BaSn₂ in Fd3̄m by PBEsol+D3(BJ) → volume 29.1 Å³ per atom; vs observed: BaSn2 (P-3m1): volume 34.65 Å³/atom (293 K, diffraction)
CuWSe4 in P2/c by HISS → volume 19.7 Å³ per atom
MnP in Cmcm by HSE → volume 11.0 Å³ per atom; vs observed: MnP (Pnma): volume 12.34 Å³/atom (diffraction)
PtPdSi in F4̄3m by HSEsol → volume 14.9 Å³ per atom
RbNa₂F₃ in Immm by HSE → volume 16.5 Å³ per atom
SrPdSb in P6₃/mmc by HSE → volume 27.4 Å³ per atom
Y₃AsTe₂ in P3̄m1, under biaxial strain of -0.75% in the (0001) plane by PET-OMat-S (machine-learned potential) → volume 27.6 Å³ per atom
Ba₂MgPd in R3m by SCAN → volume 40.6 Å³ per atom
Mg2MnI6 in C2/m by DFT-LDA → volume 32.3 Å³ per atom
rock salt mercury selenide by HSE03 → volume 23.6 Å³ per atom; vs observed: HgSe (F-43m): volume 28.15 Å³/atom (diffraction)
YPdGe2 in R-3m by vdW-DF3-opt1 → volume 18.8 Å³ per atom
IrNiCu in I4mm, at 2.5 GPa by DFT-LDA → volume 11.6 Å³ per atom
ordered AlP₀.₇₅As₀.₂₅ in R3m, 8 GPa by LAK → volume 19.8 Å³ per atom
Mg₆TeS₅ in Cm by PET-OMat-S+D3(BJ) (machine-learned potential) → volume 24.3 Å³ per atom
InScAl₂Sb₄ in I4̄ by vdW-DF2 → volume 35.6 Å³ per atom
Rb₃K₃Hg₃TeSe₂ in Imm2 by GGA-PBEsol → volume 33.3 Å³ per atom
SrPdF₆ in Fm3̄m, under biaxial strain of +1% in the (001) plane by DFT-LDA → volume 19.2 Å³ per atom
MgLa2O4 in Imma by BEEF-vdW → volume 16.3 Å³ per atom
ordered MgS₀.₅Te₀.₅ in R3m, under biaxial strain of +4.5% in the (0001) plane by PET-MAD-S 1.6 (machine-learned potential) → volume 29.4 Å³ per atom
delta-tungsten mononitride in P6̄m2 by PET-OMAD-S (machine-learned potential) → volume 10.1 Å³ per atom; vs observed: volume 10.23 Å³/atom (diffraction)
germania in I4₁/amd by rigid-ion Morse (force field) → volume 10.2 Å³ per atom; vs observed: GeO2 (P42/mnm): volume 9.26 Å³/atom (diffraction)
RhAuCuZn in Pmmm by r²SCAN → volume 13.9 Å³ per atom
HfPtSe₂Te₂ in Cm by vdW-DF2 → volume 30.0 Å³ per atom
GaAlNP in P3m1 by GGA-PBEsol → volume 15.4 Å³ per atom